| Compound | Symmetry | Case | Theory | Remark | Result | observed |
|---|---|---|---|---|---|---|
| cubic ReZnSr<sub>2</sub>O<sub>6</sub> | Fm-3m | - | GGA-PBE | - | lattice constant a 8.026 angstrom; crystal density 6.718 g cm⁻³; average distance from each atom to its closest neighbor 2.129 angstrom | - |
| Ba3P6N8O6 | P-3 | +1.5% shear strain between [1-100] and [11-20] | HSE06@PBE | - | computed band gap 6.00 eV | - |
| trigonal ordered SnS<sub>1.5</sub>Se<sub>0.5</sub> | P3m1 | shear strain of +1.5% between the [11-20] and [1-100] directions | revPBE+D3(BJ) | - | computed minimum direct band gap 1.092 eV | - |
| MgZnO2 | Pm | - | GGA-PBEsol | - | volume 11.9 Å³ per atom | - |
| tetragonal Ta<sub>2</sub>LaKO<sub>6</sub> | P4/mmm | - | MACE-MPA-0 (machine-learned potential) | - | lowest zone-center optical phonon frequency (negative if imaginary) -37.71 1/cm | - |
| trigonal Sn<sub>2</sub>NiAu | P-31m | - | MACE-MPA-0 (machine-learned potential) | - | bulk modulus 86 GPa | - |
| tetragonal TiZrHf<sub>2</sub>O<sub>8</sub> | P-42m | under uniaxial strain of -2% in the [110] direction | MACE-MPA-0 (machine-learned potential) | - | strain energy E<sub>s</sub> -0.156 meV/atom; uniaxial tensile stress (negative in compression) 0.169 GPa | - |
| sulvanite copper niobium sulfide | P-43m | under uniaxial strain of +2% in the [001] direction | r²SCAN | - | computed band gap 1.78 eV | - |
| monoclinic In<sub>4</sub>AuCo<sub>7</sub> | P2/m | - | LDA | - | DOS within ~0.4 eV of E<sub>F</sub> 1.301 states/eV per atom; degree of spin polarisation around E<sub>F</sub> -53.63 %; max. atomic spin moment m<sub>s</sub> 1.755 Bohr magnetons | - |
| gallium phosphide | - | at the lattice parameters of AlP | PBE0 | - | computed minimum direct band gap 3.240 eV | unstrained GaP (F-43m): smallest direct gap 2.78 eV (E0 end point of the alloy series) |
| Zn4S2SeTe | P3m1 | - | PBE+D3(BJ) | - | hole effective mass m<sub>h</sub>* harmonically averaged over directions 0.277 m0 | - |
| ZnMgAsCl | - | 2D sheet | PBEsol+D3(BJ) | doubtful | electron affinity χ 4.31 eV | - |
| tetragonal Mo<sub>4</sub>Nb<sub>2</sub>WNi | P4/mmm | +1% equibiaxial strain in (001) | GGA-PBE | - | volume 16.0 Å³ per atom | - |
| Cd4Zn2S3Se3 | P3m1 | - | PBE+D3 | - | hole effective mass m<sub>h</sub>* harmonically averaged over directions 0.301 m0 | - |
| NbW2Si6 | C2/m | - | GGA-PBE | - | DOS within ~0.2 eV of E<sub>F</sub> 0.256 states/eV per atom | - |
| trigonal AlGa<sub>2</sub>N<sub>3</sub> | P3m1 | - | GGA-PBEsol | - | bulk modulus 193 GPa | - |
| tetragonal Ba<sub>8</sub>Sb<sub>4</sub>OH<sub>2</sub> | I4/mmm | -2.4% equibiaxial strain in (001) | GGA-PBEsol | - | hole effective mass m<sub>h</sub>* harmonically averaged over directions 0.202 m0; strain energy E<sub>s</sub> 10.78 meV/atom; average of the two in-plane principal stresses (tension taken as positive) -2.233 GPa | - |
| rhombohedral magnesium germanium nitride | R-3m | -1% equibiaxial strain in (0001) | vdW-DF-C09 | without LO-TO splitting | highest Γ-point phonon frequency 674 1/cm | - |
| monoclinic ordered Ta<sub>0.25</sub>Nb<sub>0.75</sub>P | C2 | under uniaxial strain of +2.25% in the [100] direction | PET-OMAD-S (machine-learned potential) | - | volume 15.7 Å³ per atom | - |
| trigonal In<sub>6</sub>As<sub>5</sub>N | P31m | +2.4% equibiaxial strain in (0001) | PET-OMat-S+D3(BJ) (machine-learned potential) | - | strain energy E<sub>s</sub> 10.74 meV/atom; average of the two in-plane principal stresses (tension taken as positive) 2.674 GPa | - |
| NiCu7 | C2/m | - | LDA | without LO-TO splitting | highest Γ-point phonon frequency 297 1/cm | - |
| trigonal Sn<sub>5</sub>SiC<sub>6</sub> | P31m | - | r²SCAN | - | lattice constant a 6.030 angstrom; lattice parameter c 5.699 angstrom; crystal density 6.418 g cm⁻³; average distance from each atom to its closest neighbor 2.053 angstrom | - |
| rhombohedral ordered Sn<sub>0.5</sub>Si<sub>0.5</sub>O<sub>2</sub> | R-3m | at 2 GPa | SevenNet-0 (machine-learned potential) | - | volume 22.4 Å³ per atom | - |
| GeSc2Te4 | Cmme | - | r²SCAN | doubtful: the gap is so narrow that the bands may be inverted | conduction-band effective mass 0.44 m0 | - |